First-principles data

cubic Co2MnSn (Fm-3m), [110] axis strained uniaxially by -3% by SevenNet-l3i5 (machine-learned potential) (remark: without LO-TO splitting) → highest optical phonon frequency at Γ 219 cm-1
monoclinic Cd2Hg2MgS6Zn (Cm) by GGA-PBEsol (remark: without LO-TO splitting) → highest optical phonon frequency at Γ 352 cm-1
trigonal InLiS2 (P3m1) by SOGGA (remark: without LO-TO splitting) → highest optical phonon frequency at Γ 400 cm-1 [experiment: InLiS2 (Pna21): highest zone-centre phonon = 400.4 cm⁻¹ (single crystal, polarized infrared reflectivity fit)]
orthorhombic Pt2RhZn (Cmmm), (001) in-plane biaxial strain of -3% by HSEsol (remark: without LO-TO splitting) → highest optical phonon frequency at Γ 262 cm-1